First-principles data

cubic Cu₇Zn in Fm3̄m, cubic by MS-PBEl → density of states within about 0.4 eV of the Fermi energy 0.288 states/eV per atom
orthorhombic Ga₇AlSb₈ in Pmm2, orthorhombic by r2SCAN meta-GGA → unit cell dimension a 4.345 Å, cell parameter along the b axis 8.691 Å, unit cell dimension c 12.25 Å
monoclinic AgP₃O₈ in C2/m, monoclinic, platinum substituting for silver, site fraction 1/4 by r2SCAN meta-GGA (remark: doubtful: two programs disagree under PBEsol) → largest single-site spin moment (m_max) 0.622 μB
MgCoAs in Pnma, (010) surface, 9.8 Å film by HISS (remark: doubtful: it includes the strain energy of another functional's geometry) → specific surface energy 1.22 J m⁻²
tetragonal Ba₂NiO₄ in I4/mmm, tetragonal, neutral barium self-interstitial, pure-element reservoirs, 35-atom supercell by r2SCAN meta-GGA → energy of formation 0.21 eV
orthorhombic In₆P₄SbAs in C222, orthorhombic by HSE06 hybrid DFT → calculated band gap E_g 0.79 eV
In3GaSe3S in Pm by DFT-LDA → m_h* (harmonic average over directions) 0.138 m_0
1T-PtS2 in P-3m1, Sb substituting for S, 8.33% Sb by r²SCAN+rVV10 → unit cell dimension a 3.616 Å, unit cell dimension c 4.821 Å, mean distance between the dopant and its 3 nearest neighbours 2.609 Å, change in cell volume per atom -2.542 %
cubic VCo₃ in Pm3̄m, cubic, gold substituting for vanadium, site fraction 1/8 by r2SCAN meta-GGA → density of states within about 0.4 eV of the Fermi energy 1.048 states/eV per atom
hexagonal HfCrAlC in P6̄m2, hexagonal, neutral aluminum self-interstitial, supercell of 32 atoms by mBEEF → density of states within about 0.4 eV of the Fermi energy 0.322 states/eV per atom, DOS spin polarization near E_F 10.27 %, largest single-site spin moment (m_max) 2.313 μB
L21 MnPd₂Sn by GGA-PBEsol → volume per atom 15.8 Å³/atom; vs experiment: volume = 16.25 Å³/atom (diffraction)
hexagonal Co₃PdNi₂ in P6̄m2, hexagonal, neutral antisite cobalt on the palladium sublattice, supercell of 54 atoms by r²SCAN+rVV10 → density of states within about 0.4 eV of the Fermi energy 0.945 states/eV per atom, DOS spin polarization near E_F -70.43 %, total magnetization of the cell 70.51 μB, largest single-site spin moment (m_max) 2.100 μB
(110) tetragonal In₂SbSe surface in P4/mmm, tetragonal, 14.8 Å thick film by BEEF-vdW → WF 4.54 eV
(100) orthorhombic CrRh surface in Cmmm, orthorhombic, 8.6 Å thick film by r²SCAN+rVV10 → density of states within about 0.2 eV of the Fermi energy 1.319 states/eV per atom
Au5Sn in C2/m by r2SCAN meta-GGA (remark: doubtful: two programs disagree under PBEsol) → imaginary refractive index (589 nm) 4.361, optical constant n at 193 nm 1.486
epsilon-InSe in P-6m2, Fe substituting for Se (site 1 of 2), 6.25% Fe by rVV10 → calculated largest energy gap near the Fermi level 0.334 eV, calculated HOMO-LUMO gap 0.000 eV; vs experiment: undoped InSe (P-6m2): band gap = 1.31 eV (4 K, near-band-edge photoluminescence peak)
LaScZn4 in F-43m, Y substituting for Sc, 1 in 4 by r2SCAN meta-GGA → density of states within about 0.4 eV of the Fermi energy 0.595 states/eV per atom
rhombohedral In₄Sb₃AsSn₄S₄ in R3m, rhombohedral by r2SCAN meta-GGA → heat of formation -0.27 eV atom⁻¹
(110) tetragonal Fe₄NiAl₅ surface in P4/mmm, tetragonal, 6.1 Å thick film by EAM (force field) → specific surface energy 1.28 J m⁻²
TaNb2W2Mo in Cmmm, (010) surface, 11.4 Å film by r2SCAN meta-GGA → WF 4.68 eV
Mg4Zn3O7 in R-3m, Au substituting for Zn (site 2 of 2), 11.1% Au by HSEsol → calculated HOMO-LUMO gap 1.776 eV, total magnetization of the cell 1 μB, largest single-site spin moment (m_max) 0.495 μB
Sr6AuN in C2/m, neutral Sr interstitial, 32-atom cell by r2SCAN meta-GGA → density of states within about 0.4 eV of the Fermi energy 0.737 states/eV per atom
rhombohedral Y₈Si₃Te₃Se in R3̄m, rhombohedral, neutral hydrogen interstitial, supercell of 30 atoms by r²SCAN+D3(BJ) → density of states within about 0.4 eV of the Fermi energy 0.350 states/eV per atom
(001) monoclinic indium tantalate surface in C2/m, monoclinic, 13.2 Å thick film by N12 (remark: doubtful: it includes the strain energy of another functional's geometry) → specific surface energy 1.03 J m⁻²